Calculated properties

| Crystal | Space group | System | Method | Remark | Result | experimental value |
|---|---|---|---|---|---|---|
| ordered Mg$_{2}$Si$_{0.5}$Ge$_{0.5}$O$_{4}$ | F$\bar{4}$3m | - | HSE06+BSE | - | binding energy of the lowest direct exciton 0.688 eV; energy of the lowest bright exciton 5.297 eV; refractive index at 589 nm with excitons 1.746 | - |
| NbCoSi | F-43m | +4.5% uniaxial strain along [111] | BEEF-vdW | - | energy relative to the unstrained cell 22.71 meV/atom; uniaxial stress, positive in tension 10.84 GPa | - |
| Rh2ZnAl | Fm-3m | +2% uniaxial strain along [001] | DFT-r2SCAN | - | volume 13.3 Å³ per atom | - |
| In1 Sn2 Zr1 | P4/mmm | - | DFT-HSE06 | - | formation energy -0.12 eV per atom | - |
| ordered Rb$_{0.5}$Cs$_{0.5}$YSe$_{2}$ | P$\bar{6}$m2 | - | DFT-PBEsol | - | static dielectric constant 12.4 | - |
| Br6 Ca1 Cs2 Mn1 | P$\bar{3}$m1 | - | DFT-HSE06 | without LO-TO splitting | highest zone-center phonon frequency 250 cm⁻¹ | - |
| As1 Bi1 Ca2 Cs2 | P4mm | - | PBEsol+D3(BJ) | - | formation energy -0.84 eV per atom | - |
| As2 Ga2 In5 P5 | R3m | (0001)-plane biaxial strain: +1.5%, cell clamped out of plane | PET-MAD-S 1.6 (machine-learned potential) | without LO-TO splitting | highest zone-center phonon frequency 351 cm⁻¹ | - |
| Cu2 Mg1 S1 Se3 Sn1 | Cm | - | MACE-MPA-0 (machine-learned potential) | - | formation energy -0.54 eV per atom | - |
| Ca2GeSe3 | P-3m1 | - | DFT-PBEsol | - | elastic Debye temperature 323.4 K | - |
| Ni2 P2 Zr1 | P$\bar{3}$m1 | - | PET-OMat-S (machine-learned potential) | - | elastic constant C44 51.98 GPa; Poisson's ratio (Hill average) 0.333; longitudinal speed of sound in a polycrystal 6.114 km/s; transverse speed of sound in a polycrystal 3.060 km/s; elastic Debye temperature 419.3 K | - |
| Au1 Ca4 Cu3 Ga2 | Cm | +2% equibiaxial strain in (001) | DFT-r2SCAN | - | longest distance from Au to its first shell of neighbours 3.175 Å; strain normal to the (001) plane -0.886 % | - |
| Cd1 Li2 S2 Si1 Te2 | Fmm2 | - | DFT-r2SCAN | - | density 3.897 g/cm³; mean distance to the nearest neighbour 2.379 Å; lattice constant a 8.112 Å; lattice constant b 8.573 Å; lattice constant c 11.61 Å; mean distance from S to its 4 nearest neighbours 2.431 Å | - |
| Co3 Ni1 Pd1 Pt1 | R3m | - | DFT-PBEsol | - | volume 12.0 Å³ per atom | - |
| Ga1 Nb1 Zn2 | P4/mmm | under uniaxial strain of -2.25% in the [100] direction | PET-OMat-S (machine-learned potential) | - | energy relative to the unstrained cell 4.308 meV/atom; uniaxial stress, positive in tension -3.820 GPa | - |
| BSiPN4 | R3 | +4.5% biaxial strain in the (10-10) plane | DFT-HSE06 | - | calculated band gap 5.19 eV | - |
| ordered GaTe$_{0.25}$Se$_{0.25}$S$_{0.5}$ | Cm | +1% equibiaxial strain in (100) | vdW-DF-C09 | - | volume 25.0 Å³ per atom | - |
| Al2 Mg1 O6 Si1 | R$\bar{3}$ | - | MACE-MPA-0 (machine-learned potential) | - | shear modulus (Hill average) 131.5 GPa; Young's modulus (Hill average) 323.4 GPa; elastic constant C11 422.1 GPa; elastic constant C12 124.8 GPa; elastic constant C13 72.55 GPa; elastic constant C33 414.2 GPa | - |
| Al4 Cr3 Fe1 | P4/mmm | - | DFT-r2SCAN | not the ground state | net magnetic moment 1.31 μB per atom | - |
| S5 Se5 Sn4 Zr1 | P3m1 | - | DFT (LDA) | doubtful: it includes the strain energy of another functional's geometry | formation energy -0.64 eV per atom | - |
| RuPd2NiGe2 | P-4m2 | - | SevenNet-l3i5 (machine-learned potential) | - | volume 14.7 Å³ per atom | - |
| Au2 Ti1 | I4/mmm | under uniaxial strain of +2.4% in the [100] direction | MS1 | - | volume 16.5 Å³ per atom | unstrained Au2 Ti1 (I4/mmm): volume 16.74 Å³/atom (diffraction) |
| Ru1 Ti2 Zn1 | P4/mmm | - | DFT-HSE06 | - | elastic constant C13 123.6 GPa; elastic constant C33 215.0 GPa; elastic constant C44 98.60 GPa; Poisson's ratio (Hill average) 0.269; longitudinal speed of sound in a polycrystal 6.345 km/s; transverse speed of sound in a polycrystal 3.568 km/s | - |
| ordered LiCl$_{0.5}$Br$_{0.5}$ | P$\bar{4}$m2 | under 2 GPa | r2SCAN+D3(BJ) | without LO-TO splitting | highest zone-center phonon frequency 423 cm⁻¹ | - |
| Ca2CdBr6 | C2/m | - | HSE06+D3(BJ) | - | bulk modulus 20 GPa | - |
| scheelite-type calcium molybdate | I4$_{1}$/a | - | revTPSS | doubtful: it includes the strain energy of another functional's geometry | formation energy -2.48 eV per atom | formation enthalpy -369.5 kcal/mol (298 K) |
| Sc2O | P4/nmm | - | DFT-PBEsol | - | formation energy -2.03 eV per atom | - |
| As2 K3 Rb1 Zn1 | R3m | - | PBEsol0 | - | calculated smallest direct gap 1.996 eV | - |
| Pt1 S4 Se2 Sn2 | C2/m | -0.5% equibiaxial strain in (100) | rMS-RPBEl | - | calculated band gap 0.79 eV | - |
| ordered Sc$_{0.25}$In$_{0.25}$Al$_{0.5}$N | C2/m | - | TPSS | doubtful: it includes the strain energy of another functional's geometry | formation energy -1.01 eV per atom | - |
| Ag1 S2 Y1 | P3m1 | - | DFT-PBEsol | - | mean electron effective mass 0.85 electron masses | - |
| Dy1 O6 V2 | P$\bar{3}$1m | - | HISS | - | largest spin moment on one atom 4.931 μB | - |